Formula, Symmetry, Functional, Remark, E_form [eV per atom], experimental value
BCu2InS4, I-4, DFT (r2SCAN), -, -0.5, -
Cd2O6SrW, C2/m, AM05, -, -1.8, -
InTi3, Pm-3m, vdW-DF, doubtful: it includes the strain energy of another functional's geometry, 0.0, -
Ga2LaSrZn2, P-3m1, DFT-PBEsol, -, -0.5, -
Ga2Se3, C2/m, PET-OMAD-S+D3(BJ) (machine-learned potential), -, -0.5, Ga2Se3 (phase not stated): formation enthalpy -406 kJ/mol
Al3PAs2, P63mc, DFT-PBEsol, -, -0.5, -
ordered Sn0.5Si0.5Pb, R3m, DFT-PBEsol, -, 0.3, -
Li2ZnSiTe4, I-42m, hybrid DFT (HSE06), -, -0.6, -
AlIrTi, P-62m, DFT-PBEsol, -, -0.9, -
ordered V2Te0.75Se0.25, I4mm, r2SCAN+D3(BJ), -, -0.3, -
GeHfN2O, I4mm, DFT-PBEsol, -, -1.3, -
B2 GaRh, Pm-3m, RPA@PBEsol, doubtful: it includes the strain energy of another functional's geometry, -0.7, "formation enthalpy -146.4 kJ/mol (powder, high-temperature direct synthesis calorimetry)"
CuTi2As3, P-4m2, N12, -, -0.6, -
Hf2PbSe8Zr, P3m1, rVV10, -, -1.0, -
Ge2S3Te, Pmn21, rVV10, -, -0.2, -
Cs2F6RbSb, Fm-3m, DFT-PBEsol, -, -2.6, -
Ag2AuCl6K3, C2/m, DFT (r2SCAN), -, -1.3, -
AgBaO4, P-1, hybrid DFT (HSE06), -, -0.8, -
Te2TiZr2, Cmcm, rVV10, -, -0.6, -
LuMg2Sr, P4/mmm, DFT-PBEsol, -, 0.0, -
calcium trisulfide, P-42_1m, optB88-vdW, -, -1.2, -
GaNbOsSr, F-43m, DFT-PBEsol, -, 0.3, -
AlSSeTl, Pm, vdW-DF2, -, -0.6, -
La2Sn2Te, R-3m, DFT-PBEsol, -, -1.0, -